Simulation summary

When In2GaP2As in P3m1 (lattice parameters set to In2GaP2Sb values) is calculated with DFT-LDA, the elastic constant C44 is 31.20 GPa, the Poisson's ratio (Hill average) is 0.217, the longitudinal speed of sound in a polycrystal is 4.536 km/s, the transverse speed of sound in a polycrystal is 2.728 km/s and the elastic Debye temperature is 303.9 K.
We ran PET-OMat-S (machine-learned potential) on NaYNi4Si2 in P-6m2 and found that its elastic constant C44 is 17.51 GPa, its Poisson's ratio (Hill average) is 0.262, its longitudinal speed of sound in a polycrystal is 4.642 km/s, its transverse speed of sound in a polycrystal is 2.637 km/s and its elastic Debye temperature is 342.1 K.
We ran PET-OMat-S (machine-learned potential) on RuCuAl2 in P4/mmm and found that its elastic constant C44 is 99.35 GPa, its Poisson's ratio (Hill average) is 0.263, its longitudinal speed of sound in a polycrystal is 6.309 km/s, its transverse speed of sound in a polycrystal is 3.576 km/s and its elastic Debye temperature is 498.2 K.
When Ti4AlGeC2 in P-6m2 is calculated with PET-OMat-S (machine-learned potential), the elastic constant C44 is 110.6 GPa.
We ran MACE-MPA-0 (machine-learned potential) on KLaFeTaO6 in P4mm (remark: not the ground state) and found that its elastic constant C44 is 14.42 GPa.
When AgCuSn2 in P-6m2 is calculated with PET-OMat-S (machine-learned potential), the elastic constant C44 is 27.08 GPa.
When Cr3MoO12 in R-3 is calculated with PET-OMAD-S (machine-learned potential), the elastic constant C44 is 63.21 GPa, the Poisson's ratio (Hill average) is 0.049, the longitudinal speed of sound in a polycrystal is 5.836 km/s, the transverse speed of sound in a polycrystal is 4.020 km/s and the elastic Debye temperature is 588.2 K.
When Ru in Fm-3m is calculated with GGA-PBEsol, the elastic constant C44 is 268.1 GPa, the Poisson's ratio (Hill average) is 0.256, the longitudinal speed of sound in a polycrystal is 7.006 km/s, the transverse speed of sound in a polycrystal is 4.010 km/s and the elastic Debye temperature is 556.8 K. When Ru (P63/mmc) is measured, the Debye temperature is 600 K (0 K). When Ru (hcp, P63/mmc) is measured, the Poisson's ratio is 0.25 (298 K, annealed), the longitudinal speed of sound is 6530 m/s (293 K) and the transverse speed of sound is 3740 m/s.
When osbornite (TiN) is calculated with GGA-PBEsol, the elastic constant C44 is 171.7 GPa, the Poisson's ratio (Hill average) is 0.227, the longitudinal speed of sound in a polycrystal is 10.16 km/s, the transverse speed of sound in a polycrystal is 6.040 km/s and the elastic Debye temperature is 947.3 K. Experiment gives it a C44 of 163 GPa (cubic), a Poisson's ratio of 0.22 (ceramic), a longitudinal speed of sound of 9.4 km/s (Brillouin scattering), a transverse speed of sound of 5.72 km/s (Brillouin scattering) and a Debye temperature of 636 K (B1, calorimetric, computed per mole of metal atoms, not per mole of all atoms, low-temperature specific heat).
When FeAu3 in Pm-3m is calculated with WC (remark: not the ground state), the elastic constant C44 is 12.92 GPa, the largest spin moment on one atom is 3.175 μB, the Poisson's ratio (Hill average) is 0.474, the longitudinal speed of sound in a polycrystal is 3.342 km/s, the transverse speed of sound in a polycrystal is 0.739 km/s and the elastic Debye temperature is 99.41 K. In experiments on FeAu3 (alloy, Fm-3m), the ordered moment is 3 μB (for Fe, SQUID magnetometry).
When Ba2RuTaO6 in P4/mmm is calculated with PET-OMat-S (machine-learned potential), the elastic constant C44 is 80.94 GPa, the Poisson's ratio (Hill average) is 0.266, the longitudinal speed of sound in a polycrystal is 5.910 km/s, the transverse speed of sound in a polycrystal is 3.338 km/s and the elastic Debye temperature is 461.1 K.
When wurtzite ZnS in P63mc is calculated with PET-OMat-S (machine-learned potential), the elastic constant C44 is 30.06 GPa. Experiment gives it a C44 of 28.6 GPa.
We ran GGA-PBE on Pd in Fm-3m and found that its elastic constant C44 is 66.67 GPa. Experiment gives it a C44 of 71.6 GPa (single crystal, 298 K).
We ran PET-OMat-S (machine-learned potential) on CdHgSnTe4 in I-4 and found that its elastic constant C44 is 13.72 GPa.
When In2AlP2Sb in I-4m2 is calculated with PET-MAD-S 1.6 (machine-learned potential), the elastic constant C44 is 35.54 GPa, the Poisson's ratio (Hill average) is 0.297, the Vickers hardness (empirical estimate) is 4.334 GPa, the longitudinal speed of sound in a polycrystal is 4.653 km/s, the transverse speed of sound in a polycrystal is 2.498 km/s and the elastic Debye temperature is 278.6 K.
When SnZnTe2 in R-3m is calculated with PET-OMAD-S (machine-learned potential), the elastic constant C44 is 23.57 GPa.